| compound | symmetry | case | experiment | theory | remark | result |
|---|---|---|---|---|---|---|
| ordered W0.5Mo0.5Se2 | - | 2D sheet, +0.8% biaxial strain in its plane | - | r²SCAN | - | electron affinity 4.0 eV |
| CoNi3O4 | No. 65 | +2% uniaxial strain along [001] | - | GGA-PBE | - | lattice constant a 5.984 Å; lattice constant b 8.353 Å; lattice constant c 3.056 Å; density 6.502 g/cm³; mean distance to the nearest neighbour 2.086 Å; shortest distance from Co to its first shell of neighbours 2.079 Å |
| SnBiSbTe4 | - | sheet | - | HSE06@PBE | - | electron affinity 4.2 eV |
| BiSb3Se4Te2 | No. 160 | - | - | PET-OMAD-S+D3(BJ) (machine-learned potential) | - | elastic constant C44 36.89 GPa; Poisson's ratio (Hill average) 0.312 |
| Sc2InN3 | No. 139 | -2.25% uniaxial strain along [001] | - | GGA-PBE | - | mean transverse strain 0.644 % |
| LaIrGe | I41md | -0.8% uniaxial strain along [001] | - | r²SCAN | - | mean transverse strain 0.334 % |
| Ta5VC6 | No. 12 | - | - | PET-OMat-S (machine-learned potential) | - | shear modulus (Hill average) 169.9 GPa; Young's modulus (Hill average) 430.5 GPa; Poisson's ratio (Hill average) 0.267; longitudinal speed of sound in a polycrystal 6.410 km/s; transverse speed of sound in a polycrystal 3.616 km/s; elastic Debye temperature 539.4 K |
| ordered Sn0.5Ge0.25Si0.25 | No. 25 | +0.75% biaxial strain in the (100) plane | - | GGA-PBE | - | density of states within about 0.2 eV of the Fermi level 0.066 states/eV per atom |
| SnO2 | P42/nmc | - | SnO2 (rutile, P42/mnm): highest zone-centre phonon 779.5 cm⁻¹ (powder, 80 K, Raman spectroscopy) | r²SCAN | doubtful: two programs disagree under PBEsol; without LO-TO splitting | highest zone-center phonon frequency 736 cm-1 |
| WMoSe3Te | No. 156 | - | - | PBE+D3(BJ) | - | hole mass (harmonic mean over directions) 1.073 m_e |
| Hf2SnSiO8 | No. 119 | -2.4% uniaxial strain along [110] | - | r²SCAN | - | volume 12 Å³/atom |
| MgZn4CdTe6 | No. 5 | - | - | GGA-PBEsol | - | volume 30 Å³/atom |